First-principles data

Calculations on Be4 Hg1 S1 Se4 in #160 with r²SCAN yield a frequency of the lowest Γ-point optical mode (negative values denote imaginary frequencies) of 23.99 cm-1.
With WC, we obtain for C3 P1 Zr4 in #221 a DOS near E_F (about ±0.4 eV) of 0.241 states/eV per atom.
With PBEsol+SOC, we obtain for Ta2SiGe in Amm2 a DOS near E_F (about ±0.2 eV) of 0.642 states/eV per atom.
With PET-OMat-S (machine-learned potential), we obtain for Au1 S3 Sr1 Y1 in #63 a V/N of 23.1 Å³/atom.
Calculations on Au3 In1 in #123 with LDA yield a V/N of 17.8 Å³/atom. Experiment gives Au3 In1 (Pmmn) a volume of 17.98 Å³/atom (diffraction).
Calculations on Au1 K1 P2 in #8 with r²SCAN yield a m_h* (harmonic average over directions) of 0.386 m₀.
With r2SCAN+rVV10, we obtain for Cd9 In1 Sb2 in #164 a theoretical VBM–CBM gap of 0.00 eV.
With HSE12s, we obtain for SrSnNb2O8 in C2/m (remark: without LO-TO splitting) an ω_max(Γ) of 960 cm-1.
Calculations on LaPtSi3 in I4mm with PBEsol yield a DOS near E_F (about ±0.2 eV) of 0.297 states/eV per atom.
Calculations on Cs3 Rb5 Se4 in #6 with HSE06 yield a ρ of 3.725 g/cm3, a mean distance to the closest neighbouring atom of 3.472 angstrom, an a-axis lattice constant of 8.796 angstrom, a b-axis lattice constant of 5.419 angstrom, a cell parameter along the c axis of 10.68 angstrom and a lattice parameter β (conventional cell) of 90.24 °.
With r²SCAN, we obtain for Hf3 Sc1 Ti2 in #189 a DOS near E_F (about ±0.2 eV) of 0.765 states/eV per atom, an isotropically averaged Drude plasma energy of 3.148 eV, a Drude ħω_p (ab-plane component) of 3.357 eV, an intraband plasma frequency ω_p (E ∥ c) of 2.683 eV, an orientationally averaged ρλ figure of merit of 18.44 10⁻¹⁶ Ω m² and an in-plane ρ_0 × λ (⊥ c) of 17.45 10⁻¹⁶ Ω m².
Calculations on Nb1 S2 in #194 (on the lattice of NbSe2) with r2SCAN+D3(BJ) (remark: without LO-TO splitting) yield an ω_max(Γ) of 384 cm-1. As measured, unstrained Nb1 S2 (3-layer polytype, R3m) has a highest zone-centre phonon of 450 cm⁻¹ (Raman spectroscopy).
Calculations on Ba4SbICl4 in Cm with TASK yield a theoretical minimum vertical band gap of 2.904 eV.
Calculations on Cd1 Cl2 F2 Rb2 in #139 (at 6 GPa) with AM05 yield a frequency of the lowest Γ-point optical mode (negative values denote imaginary frequencies) of 62.45 cm-1.
With PET-OMat-S (machine-learned potential), we obtain for Ag1 Pt1 Sr6 in #38 a frequency of the lowest Γ-point optical mode (negative values denote imaginary frequencies) of 31.98 cm-1.
Calculations on Ag1 Cu1 Pb1 Se4 Zn1 in #82 with LDA (remark: doubtful: it includes the strain energy of another functional's geometry) yield an E_f of -0.24 eV atom⁻¹.